Compound; Symmetry; Theory; Remark; Result; observed
FePSe₃; #148; PBE+D3(BJ); doubtful; density of states within about 0.2 eV of the Fermi level 0.536 states/eV per atom; -
wurtzite GaN; #186; GW (G0W0@PBE); -; calculated band gap 3.1 eV; band gap = 3.4 eV (wurtzite, optical)
ordered Mg₀.₂₅Zn₀.₇₅O; #25; GGA-PBE; -; mean electron mass 0.20 m_e; -
Ge₂SeSO₆; #6; HSE06@PBE; -; calculated band gap 3.8 eV; -